Calculated properties

## hexagonal UFeGa (P6̄2m)
LDA results
net magnetization: 0.00 μB/atom

## Ti2Cu3 (P4/nmm), +3.38% shear strain between [100] and [001]
HSE06 results
net magnetization: 0.10 μB/atom

## BaFe4O7 (P63/m)
HSE12s results
remark: not the ground state
net magnetization: 1.67 μB/atom

## orthorhombic Fe₂CoPt₂Ni₃ (Pmmm)
PBEsol results
net magnetization: 1.29 μB/atom

## trigonal Ti₂Nb₃CrN₆ (P3m1), on the lattice of Hf2Nb3CrN6
OFR2 results
net magnetization: 0.20 μB/atom

## tetragonal Sc₂CoAl (P4/mmm)
HISS results
net magnetization: 0.29 μB/atom

## monoclinic Cs₂NiRhS₄ (P2/c), -1% uniaxial strain along [010]
HSE12 results
net magnetization: 0.12 μB/atom

## monoclinic Mn₂CoS₂O₄ (Cm), -0.8% uniaxial strain along [010]
rVV10 results
net magnetization: 0.57 μB/atom

## hexagonal ZrFe₆Ge₄Si₂ (P6/mmm)
HSE06 results
net magnetization: 0.00 μB/atom

## trigonal PdRu₇Ge₄ (P3̄m1)
HISS results
net magnetization: 0.23 μB/atom

## orthorhombic Ta₂Mn₃Al (Cmmm), +2.4% biaxial strain in the (001) plane
r2SCAN results
net magnetization: 0.32 μB/atom

## tetragonal Ca₃Fe₂O₅Br₂ (I4/mmm), -4.5% biaxial strain in the (001) plane, other dimensions held
r2SCAN+D3(BJ) results
net magnetization: 0.71 μB/atom

## tetragonal Co₂PtNi (P4/mmm)
r2SCAN results
net magnetization: 1.30 μB/atom

## tetragonal RuFe₂ZnC (P4/mmm), +3.6% uniaxial strain along [001]
WC results
net magnetization: 0.78 μB/atom

## Cu2MnGeS4 (I-42m)
sX-LDA results
net magnetization: 0.62 μB/atom

## TiAgCoCu (Pmmm), on the lattice of TiRhCoCu
PBEsol results
net magnetization: 0.00 μB/atom

## monoclinic CuRuBr₆ (C2/m)
vdW-DF2 results
net magnetization: 0.26 μB/atom

## tetragonal NbV₂O₆ (P4₂/mnm), on the lattice of NbMo2O6
r2SCAN results
net magnetization: 0.33 μB/atom

## monoclinic CrZrN₂ (C2/m), spins 120° spiral
BLYP results
net magnetization: 0.00 μB/atom

## orthorhombic BaCu₃O₄ (Cmmm), -0.75% uniaxial strain along [100]
HSE06 results
remark: doubtful
net magnetization: 0.12 μB/atom

## cubic DyPtPb (F4̄3m)
MS-B86bl results
remark: not the ground state
net magnetization: 1.66 μB/atom

## tetragonal SmPt₂Zn₂ (P4/mmm)
r2SCAN results
net magnetization: 1.16 μB/atom

## B20-type MnGe
AM05 results
net magnetization: 0.95 μB/atom
experiment: saturation moment per atom 1 μB (cubic B20 (FeSi type), ceramic, high-field magnetisation)

## monoclinic Cr₈Co₆PdPt (P2/m)
PBEsol results
net magnetization: 1.55 μB/atom